DFT (r2SCAN) run on hexagonal vanadium disilicide, +2% isotropic strain within the (11-20) plane finished: average volume per atom = 12.9 Å3/atom; vs observed: unstrained VSi2 (P6422): volume 12.82 Å³/atom (diffraction)
DFT-PBEsol run on Cu4 Mo1 in I4/mmm finished: ρ0λ along c = 17.11 10⁻¹⁶ Ω m²